Calculated properties

Compound & Symmetry & Functional & Remark & Result & observed \\
\hline
zircon gadolinium vanadate & - & r2SCAN+D3 & - & Gd spin moment 6.88 μ_B & - \\
Ag2WO4 (silver(I) tungstate) & Pnn2, #34 & HSE06+D3 & - & calculated minimum direct band gap 3.38 eV & optical gap 3.22 eV (at an unstated temperature, on a commercial sample) \\
AuIn2 & Fm-3m & B3LYP & - & compression modulus 43 GPa & - \\
full-Heusler Co2MnGe & - & LDA & - & mean atomic volume 10.9 Å^3/atom & - \\
calcite-type nickel carbonate & - & vdW-DF-cx & - & Ni spin moment 1.52 μ_B & ordered moment 1.9 μB (for Ni, at 4.5 K, by neutron diffraction, on a powder) \\
2H graphite (carbon) & - & LDA & - & mean atomic volume 8.6 Å^3/atom & volume 8.82 Å³/atom (diffraction) \\
La2O2(SO4) (lanthanum oxysulfate) & C2/c, #15 & r2SCAN+rVV10 & - & a 14.352 Å; lattice parameter b 4.270 Å; lattice parameter c 8.349 Å; interaxial angle β 107.02 degrees & a = 14.349, b = 4.285, c = 8.386 Å (powder, neutron and X-ray diffraction, on the paper's own axes) \\
half-Heusler TiNiSn & F-43m & PBE+D3 & - & orientation-averaged shear modulus G 73.9 GPa; E_iso 188 GPa; Poisson's ratio (polycrystalline average) 0.270; C11 242 GPa; C12 83.4 GPa; C13 83.4 GPa & shear modulus 67.5 GPa (half-Heusler, isotropic polycrystal, printed as c44, RUS), Young's modulus 171.6 GPa, Poisson's ratio 0.271 (half-Heusler, polycrystal, RUS) \\
γ'-molybdenum monocarbide & - & rev-vdW-DF2 & - & enthalpy of formation 0.01 eV atom⁻¹ & MoC (simple hexagonal, P-6m2): formation enthalpy -8.4 kJ/mol (298 K) \\
LuNi2B2C & I4/mmm & r2SCAN+D3 & - & mean atomic volume 10.3 Å^3/atom & - \\
Th2S3 (thorium sesquisulfide) & Pnma, #62 & PBE & - & calculated energy gap 0.00 eV & - \\
skutterudite iridium triarsenide & - & revTPSS & - & C33 269 GPa; C44 83.2 GPa; C66 83.2 GPa & - \\
KCl (potassium chloride) & - & vdW-DF-cx & - & C33 42.2 GPa; C44 6.0 GPa; C66 6.0 GPa & C44 6.2 GPa (rock-salt, single crystal, 293 K) \\
FePS3 (iron phosphorus trisulfide) & C2/m, #12 & revPBE & - & frequency of the highest optical mode at Γ with LO–TO splitting 561 cm⁻¹ & - \\
LaCuOSe & P4/nmm & r2SCAN+D3 & - & mean atomic volume 17.8 Å^3/atom & volume 18.19 Å³/atom (diffraction) \\
cubic mercuric fluoride & - & revPBE & - & mean atomic volume 15.6 Å^3/atom & volume 14.17 Å³/atom (diffraction) \\
W (tungsten) & - & BLYP & - & orientation-averaged shear modulus G 128 GPa; E_iso 334 GPa; Poisson's ratio (polycrystalline average) 0.299; C11 469 GPa; C12 182 GPa; C13 182 GPa & shear modulus 150 GPa (soft), Young's modulus 411 GPa (fiber), Poisson's ratio 0.28 (bulk), C11 523.3 GPa (single crystal, 300 K, adiabatic), C12 198 GPa (bcc) \\
BiSeI & Pnma & HSEsol & - & calculated minimum direct band gap 2.16 eV & BiSeI (Pnma): smallest direct gap 1.39 eV (film, room-temperature photoluminescence peak) \\
CoPS3 (cobalt phosphorus trisulfide) & C2/m, #12 & LDA & - & magnetic moment 0.00 μB/atom & - \\
α-Li2IrO3 & C2/m & SCAN & without LO-TO splitting & ω_max(Γ) 635 cm⁻¹ & highest zone-centre phonon 640 cm⁻¹ (powder, micro-Raman) \\
Fe3Al (triiron aluminide) & Fm-3m, #225 & PBE+D3 & - & C33 232 GPa; C44 156 GPa; C66 156 GPa & C44 131.7 GPa \\
Ba6BiB3S12 & P2_1/c, #14 & PBE & - & enthalpy of formation -1.43 eV atom⁻¹ & - \\
Ru (ruthenium) & - & LAK & - & compression modulus 292 GPa & bulk modulus 316 GPa \\
RhGa3 & P4_2/mnm, #136 & LAK & - & a 6.555 Å; lattice parameter c 6.789 Å & a = 6.481, c = 6.527 Å (powder XRD) \\
CsAg5Te3 & P42/mnm & RPBE & - & enthalpy of formation -0.31 eV atom⁻¹ & - \\
Heusler Pd2TiSn & - & r2SCAN+D3 & - & a 6.381 Å & a = 6.335 Å (cubic MnCu2Al-type full Heusler, 300 K, powder XRD) \\
La5Ge3 & P6_3/mcm, #193 & PBE & - & a 9.027 Å; lattice parameter c 6.938 Å & a = 8.96, c = 6.8 Å (hexagonal) \\
xenotime terbium phosphate & - & rVV10 & - & enthalpy of formation -3.15 eV atom⁻¹ & formation enthalpy -1969 kJ/mol (powder, 298.15 K, oxide-melt solution calorimetry) \\
BaMn2Sb2 & I4/mmm, #139 & vdW-DF-cx & - & a 4.314 Å; lattice parameter c 13.813 Å & a = 4.397, c = 14.33 Å (tetragonal ThCr2Si2-type, single crystal, 300 K, single-crystal XRD) \\
NaInSe2 & R-3m, #166 & PBE0 & - & mean atomic volume 24.1 Å^3/atom & volume 23.79 Å³/atom (diffraction) \\
argyrodite Ag8GeS6 & - & HSE06 & - & calculated energy gap 1.53 eV & band gap 1.39 eV (single crystal, photocurrent quantum yield spectra) \\
Ca5(PO4)3F (calcium fluoride phosphate) & P6_3/m, #176 & rVV10 & - & enthalpy of formation -3.15 eV atom⁻¹ & formation enthalpy -13744 kJ/mol for Ca10(PO4)6F2 (fluoroapatite, single crystal, 298 K) \\